HSE06 hybrid DFT predicts that B1 PbS has a computed band gap E_g of 0.8 eV. In experiments on PbS (Fm-3m), the band gap is 0.4 eV (298 K).
r2SCAN meta-GGA predicts that the Ti4Co4Ge7(110) surface in I4/mmm, tetragonal (spin polarization neglected) has a surface energy of 1.7 J m⁻².
HSE06 hybrid DFT gives alumotantite (AlTaO4) a computed minimum direct band gap of 5.03 eV.
r²SCAN+DMFT at 600 K gives cubic perovskite BaMoO3 in Pm-3m a magnetic-ion character at the poorer band edge in DMFT, set to 0 if gapless or if a wide band determines the gap of 0.00 %.
HSE06 hybrid DFT gives Bi8Se3 in R-3m, rhombohedral a computed band gap E_g of 0.0 eV.
r²SCAN+rVV10 gives the (11-20) surface of HgInAsSe in R3m a surface energy of 0.5 J m⁻².
r2SCAN meta-GGA gives Ca2IrIn8 in P4/mmm, tetragonal a bulk modulus B_0 of 57 GPa.
r2SCAN meta-GGA predicts that Ta2GaN in P63/mmc, hexagonal has a magnetization M of 0.0 μ_B/atom.
r2SCAN meta-GGA gives Ca5Ga2N4 in Cmce an enthalpy of formation of -0.9 eV/atom.
AFQMC on the volume (with the RPA's size correction) gives thortveitite-type In2Ge2O7 a B_0 (AFQMC) of 145.6 GPa, a volume from auxiliary-field quantum Monte Carlo of 12.87 Å³ per atom and an auxiliary-field quantum Monte Carlo correction to the volume of -0.8 %. Experimentally, it has a volume of 12.54 Å³/atom (diffraction).
r2SCAN meta-GGA gives FeAu in P4/mmm, tetragonal a bulk modulus B_0 of 159 GPa.
r2SCAN meta-GGA predicts that KCo2Se3 in P21/m, monoclinic has an enthalpy of formation of -0.6 eV/atom.
HSE06 hybrid DFT predicts that alpha-NaAlH4 has a computed minimum direct band gap of 5.96 eV.
r2SCAN meta-GGA predicts that Li8MnO6 in R-3, rhombohedral has a shear modulus G of 76 GPa and a Young modulus of 185 GPa.
r2SCAN meta-GGA predicts that the (001) surface of Y2Si3O3N4 in P-421m (remark: may be polar) has a surface energy of 3.1 J m⁻².
TASK predicts that Au2SiSe3 in P21/c, monoclinic has a computed difference between the minimum direct gap and the fundamental gap with the TASK functional of 0.15 eV.
diffusion Monte Carlo on cohesion (with LDA's fixed nodes) gives LiMgSbO4 in P4122, tetragonal a diffusion Monte Carlo cohesive energy of 4.61 eV/atom.
r2SCAN meta-GGA gives HfTi2N in Cmmm a volume per atom of 15 Å³ per atom.
r2SCAN meta-GGA predicts that PbPr2Ge2S8 in Cc, monoclinic has a volume per atom of 25 Å³ per atom.
r2SCAN meta-GGA predicts that the chalcopyrite ZnGeP2(001) surface in I-42d, tetragonal has a surface energy of 1.0 J m⁻².
r2SCAN meta-GGA gives the Ti2SiC MAX phase(10-11) surface a surface energy of 2.3 J m⁻².
r2SCAN meta-GGA gives ordered In1.5Ga0.5O3 in Ia-3, cubic an enthalpy of formation of -1.9 eV/atom.
r²SCAN+rVV10 predicts that CaHgSe2 in Pmn21, orthorhombic has a ρ_calc of 5.22 g/cc, a formation energy with respect to competing phases of 212 meV per atom and an atomization energy per atom of 3.17 eV/atom.
r²SCAN+U gives YMoO3 in Pnma, orthorhombic a ρ_calc of 6.25 g/cc and a formation energy with respect to competing phases of -22 meV per atom.
HSE06 hybrid DFT gives Gd3FeO6 in Cmc21, orthorhombic a computed band gap E_g of 4.4 eV.
r2SCAN meta-GGA predicts that half-Heusler ZrPdPb in F-43m has a highest piezoelectric coupling k² for thickness-shear vibration of 0.0 %, a highest e31,f of a substrate-clamped film of 0.04 C/m2 and a highest thin-film figure of merit for energy harvesting (e31,f²/ε) of 0.0 GPa.
r2SCAN meta-GGA gives the Sr2TeF2(101) surface in I4/mmm, tetragonal (remark: perhaps lowered by a distortion) a surface energy of 0.6 J m⁻².
r2SCAN meta-GGA predicts that Ti6PtAu in Pm-3, cubic has a shear modulus G of 74 GPa and a Young modulus of 191 GPa.
r2SCAN meta-GGA gives RbNiAs in C2/m, monoclinic a shear modulus G of 13 GPa and a Young modulus of 32 GPa.
HSE06 hybrid DFT gives Na8Si7O18 in R-3m, rhombohedral a computed band gap E_g of 6.5 eV.
r2SCAN meta-GGA gives the kagome Fe3Sn2(0001) surface (remark: perhaps lowered by a distortion) a surface energy of 0.9 J m⁻².
PBEsol+DMFT at 600 K with a fixed double counting gives Ag2Nb3TeS6 in Amm2, orthorhombic a magnetic-ion character at the poorer band edge in DMFT, set to 0 if gapless or if a wide band determines the gap of 0.00 %.